Simulation summary

La3YTa2Nb2O16 in C2 was studied in GGA-PBEsol, where its cell volume per atom equals 13.1 A^3/atom.

Within GGA-PBE, ordered PbTe0.75Se0.25 in Pm-3m is found to have a cell volume per atom of 34.2 A^3/atom.

Within r²SCAN, hexagonal WN in P-6m2 is found to have a cell volume per atom of 10.2 A^3/atom. Experiment gives it a volume of 10.23 Å³/atom (diffraction).

Within PBE+D3(BJ), NbW3Se8 in Pmm2 is found to have a cell volume per atom of 20.1 A^3/atom.

TiIrO4 in Cmmm was studied in vdW-DF-cx, where its cell volume per atom equals 10.6 A^3/atom.

Within rev-vdW-DF2, BiSb5Te9 in Cm is found to have a cell volume per atom of 33.1 A^3/atom.

W3Ge2Si4 in Fmm2 was studied in SevenNet-0 (machine-learned potential), where its cell volume per atom equals 14.2 A^3/atom.

hexagonal Pt2Si was studied in PET-OMAD-S (machine-learned potential), where its cell volume per atom equals 14.3 A^3/atom. Experiment gives Pt2Si (I4/mmm) a volume of 15.49 Å³/atom (diffraction).

Within GGA-PBE, ordered Sc0.6In0.4N in Immm is found to have a cell volume per atom of 12.1 A^3/atom.

Within PET-MAD-S 1.6 (machine-learned potential), Ba2Si3Ge in Imm2 is found to have a cell volume per atom of 26.4 A^3/atom.

zinc-blende SnC was studied in PET-OMAD-S (machine-learned potential), where its cell volume per atom equals 15.9 A^3/atom.

Se3S in Im-3m was studied in rev-vdW-DF2, where its cell volume per atom equals 21.5 A^3/atom.

Sn3SSe5 in Cm was studied in MACE-MPA-0+D3(BJ) (machine-learned potential), where its cell volume per atom equals 25.1 A^3/atom.

Within SevenNet-0 (machine-learned potential), tetragonal MoO2 is found to have a cell volume per atom of 12.2 A^3/atom. In the lab, MoO2 (P42/mnm) shows a volume of 11.02 Å³/atom (diffraction).

Ga2Te3 in R-3m was studied in PET-OMAD-S (machine-learned potential), where its cell volume per atom equals 25.7 A^3/atom.

Within r²SCAN, Nb4SiCN2 in I4/mmm is found to have a cell volume per atom of 12.4 A^3/atom.